Simulation summary

DFT-LDA predicts that a (100)-oriented CoNiSi4 surface (P4/mmm) (non-spin-polarized) has a surface energy of 1.9 J/m2.

r2SCAN+rVV10 predicts that Sc3SbSe2 (C2/c) has a density of 5.26 g/cm³, an energy above competing phases of 40 meV/atom, a cohesive energy of 5.06 eV/atom and a states at Fermi level of 0.51 per eV per atom.

DFT (PBEsol) predicts that Zr5N2 (C2/c) has a magnetic moment of 0.0 μB/atom.

r2SCAN meta-GGA predicts that Hf4TiN4 (I4/m) (remark: the magnetic order is undecided) has a largest atomic moment of 0.17 μB, a magnetisation of 0.04 T, a size of the spin polarisation at Fermi level of 21 % and a lead of parallel spins over the best other order of 0.0 meV per magnetic atom.

r2SCAN meta-GGA predicts that V_Cr (q = 0) in Mn2AlCr3S8 (R-3m) has a change of the net moment by a vacancy of 5.97 μB.

r2SCAN meta-GGA predicts that a (010)-oriented TiGaGe surface (Cmcm) has a surface energy of 1.1 J/m2.

r2SCAN+U predicts that Zn4Cr3Mo(P2O7)4 (P1) (remark: the magnetic order is undecided) has a largest atomic moment of 3.12 μB, a magnetisation of 0.19 T and a lead of parallel spins over the best other order of -1 meV per magnetic atom.

r2SCAN meta-GGA predicts that a (010)-oriented Li3MgAg6 surface (P2_1/m) has a work function of 3.7 eV.

r2SCAN meta-GGA predicts that CoAl4 (Cmmm) has a spin polarisation of the current, negative for the minority spin of 0.00 %, a lowest plasma frequency of any direction of 3.62 eV, a highest plasma frequency of any direction of 5.84 eV, a resistivity times mean free path of 18.5 10⁻¹⁶ Ω m², a resistivity times mean free path, along the best axis of 13.2 10⁻¹⁶ Ω m² and a resistivity times mean free path, along the worst axis of 26.3 10⁻¹⁶ Ω m².

the study of a defect (r2SCAN+rVV10, against HSE06's band edges) predicts that Cd on Al's site in AgMg2AlTe4 (I-42m) has a defect's formation energy in mid-gap, under the growth that favours it of 0.18 eV.

r2SCAN meta-GGA predicts that V_Sn (q = 0) in CaSnSe2 (R-3m) has a change of the net moment by a vacancy of 0.00 μB.

r2SCAN meta-GGA gives a (10-12)-oriented Ti2Ga surface (P6_3/mmc) a work function of 4.2 eV.

r2SCAN meta-GGA predicts that Sr2Ta2O7 (Cmc21) has a magnetic moment of 0.0 μB/atom.

r2SCAN+rVV10 gives PrSnGe (Cmcm) a density of 7.08 g/cm³, an energy above competing phases of 5 meV/atom and a states at Fermi level of 0.43 per eV per atom.

r2SCAN, for its lowest face gives AuPb4 (Ccce) a surface energy of 0.26 J/m² and a work function of 3.66 eV.

HSE06 hybrid DFT predicts that Ga2Si2O7 (P2_1/c) has a calculated band gap of 5.8 eV.

r2SCAN meta-GGA gives TaSiAs (P4/nmm) a shear modulus of 110 GPa and a Young's modulus of 271 GPa.

PET-MAD gives ZrPt (Cmcm) (temperature: 1200) a difference between the largest and the smallest expansion along the cell's axes, from 300 K to 1200 K, in dynamics under a universal potential of 11.6 10⁻⁶/K.

r2SCAN meta-GGA predicts that the (20-1) surface of Ba16HfSn7O32 (C2/m) has an ionization potential of 3.8 eV.

r2SCAN meta-GGA predicts that HfTaN (P4/nmm) has a shear modulus of 123 GPa and a Young's modulus of 314 GPa.

r2SCAN+rVV10 gives NaGa2PSe2 (I-4m2) a calculated least direct gap of 1.47 eV.

harmonic phonons (r2SCAN+U, with PBEsol+U's Born charges) gives γ-Ni2SiO4 a lowest optical phonon at Γ (negative if imaginary) by r2SCAN+U of 168 cm⁻¹, a highest phonon at Γ without the LO shift by r2SCAN+U of 838 cm⁻¹, a lowest phonon among the waves that double the cell (negative if imaginary) by r2SCAN+U of 141 cm⁻¹, a most imaginary phonon (negative, or 0 if there is none) by r2SCAN+U of 0 cm⁻¹, a top of the phonon spectrum by r2SCAN+U of 944 cm⁻¹ and a mean phonon frequency by r2SCAN+U of 440 cm⁻¹. In the lab, it shows a highest zone-centre phonon of 848 cm⁻¹ (Raman).

HSE06 hybrid DFT predicts that Cd4ZnTe5 (R3m) has a volume of 34 Å³/atom.

r2SCAN meta-GGA predicts that Zr3ZnC (Cmcm) has a density of 6.57 g/cm³, an energy above competing phases of -21 meV/atom, a cohesive energy of 5.83 eV/atom and a states at Fermi level of 0.62 per eV per atom.